formula; symmetry; case; functional; remark; result; experiment
(110)-oriented B1 lithium chloride surface; -; t_film = 3.6 Å; HSE06@PBE; -; calculated smallest valence-to-conduction band gap at the same k-point 6.524 eV; bulk LiCl (NaCl structure, Fm-3m): band gap = 9.4 eV
scandium aluminum indium oxide (ScAlIn2O6); R3; -; HSE; -; "calculated largest energy gap near the Fermi level 4.356 eV; calculated electronic gap between occupied and empty levels 4.356 eV"; -
chalcopyrite BeSiAs2; -; neutral Si-on-Be antisite defect, 32-atom simulation cell, with respect to the elemental phases; DFT-LDA; doubtful: it includes the strain energy of another functional's geometry; defect formation energy 2.12 eV; -
Al2InGaO6; R3; -; GGA-PBE; doubtful; mh* (harmonic average over directions) 1.655 mₑ; -
iron nickel boride (FeNi3B4); Pm; neutral Fe vacancy defect, cell size N_atoms = 32; r²SCAN; -; "DOS near EF (about ±0.4 eV) 0.322 states/eV per atom; spin polarization near EF -4.70 %; net magnetic moment of the simulation cell (spin only) 4.004 Bohr magnetons; max. atomic spin moment ms 1.629 Bohr magnetons"; -
(010)-oriented intermetallic AuCuSn8 surface; C222; t_film = 6.1 Å; GGA-PBEsol; doubtful; DOS near EF (about ±0.2 eV) 0.404 states/eV per atom; -
InAg2Sb; Pmm2; -; GGA-PBEsol; doubtful: it includes the strain energy of another functional's geometry; excess enthalpy over a mechanical mixture of Pmm2 Ag3Sb and Pmm2 In3Sb 36.33 meV atom⁻¹; -
potassium yttrium carbide (KYC4); C2/m; -; GGA-PBE; -; "mh* (harmonic average over directions) 2.632 mₑ; G_Hill 18.46 GPa; E_Hill 48.04 GPa; ν_VRH 0.301; speed of sound (longitudinal, polycrystalline) 4.936 km s⁻¹"; -
intermetallic TiNi2Al; Fm-3m; neutral Ti vacancy defect, cell size N_atoms = 32; WC; -; DOS near EF (about ±0.4 eV) 0.761 states/eV per atom; -
Li4TaBiNb2O12; R3; -; MACE-MPA-0 (machine-learned potential); -; "G_Hill 63.06 GPa; E_Hill 156.2 GPa; single-crystal elastic constant C11 178.6 GPa; single-crystal elastic constant C12 52.93 GPa; single-crystal elastic constant C13 58.58 GPa; single-crystal elastic constant C33 198.7 GPa"; -
(110)-oriented c-boron nitride surface; -; t_film = 9.0 Å; RPBE; -; E_vac − E_VBM 6.52 eV; -
(110)-oriented intermetallic AgCu2Al3 surface; P2/m; t_film = 7.1 Å; r²SCAN; -; surface formation energy 0.78 J m-2; -
Li6SiWS8; P-42m; neutral Li vacancy defect (site 2 of 3), cell size N_atoms = 32; GGA-PBE; -; "average outward movement of the atoms coordinating the defect site -0.030 Å; maximum host-atom displacement Δr_max 0.069 Å"; -
tin dioxide (SnO2); -; (100) thin film, thickness: approx. 11 Å; r²SCAN; -; calculated bandgap energy 1.15 eV; -
B20 osmium monosilicide; -; -; SevenNet-0+D3(BJ) (machine-learned potential); -; V/N 12.9 Å3/atom; volume = 13.22 Å³/atom (diffraction)
(010)-oriented ordered AlAs0.5P0.5 surface; Pmc2_1; t_film = 6.8 Å; PBE+D3(BJ); -; electron affinity 3.82 eV; -
intermetallic FePtNi6; Fm-3m; -; GGA-PBE; doubtful: it includes the strain energy of another functional's geometry; E_f -0.05 eV atom⁻¹; -
ordered Cd0.5Zn0.5Te; P3m1; -; r²SCAN; -; "a-axis lattice constant 4.461 Å; unit cell dimension c 7.390 Å"; -
Sn4SiGeN8; Pm; Al substitutional on Sn (site 3 of 4), with 25% aluminum; GGA-PBE; -; "a-axis lattice constant 8.318 Å; cell parameter along the b axis 3.243 Å; unit cell dimension c 8.486 Å; mean dopant–neighbour distance over the 4 closest atoms 1.903 Å; volume change per atom -5.111 %"; -
rock-salt sodium fluoride; Fm-3m; -; DFT-LDA; -; "a-axis lattice constant 4.497 Å; density 3.067 g/cm3; mean distance to the closest neighbouring atom 2.248 Å; shortest interatomic distance 2.248 Å"; a = 4.62 Å (cubic), density = 2.79 g/cm³ (293 K)
titanium chromium nitride (Ti2CrN3); Immm; -; GGA-PBEsol; -; net magnetization 0.31 Bohr magnetons per atom; -
Hg3ZnS3Se; Pm; -; HSE; -; calculated bandgap energy 0.87 eV; -
tungsten molybdenum silicide (W2MoSi6); C222; neutral Si-on-W antisite defect, 36-atom simulation cell, with respect to the elemental phases; GGA-PBEsol; -; defect formation energy 4.27 eV; -
ScInSi2O7; C2; neutral In self-interstitial, cell size N_atoms = 33; GGA-PBEsol; -; "net magnetic moment of the simulation cell (spin only) 1 Bohr magnetons; max. atomic spin moment ms 0.068 Bohr magnetons"; -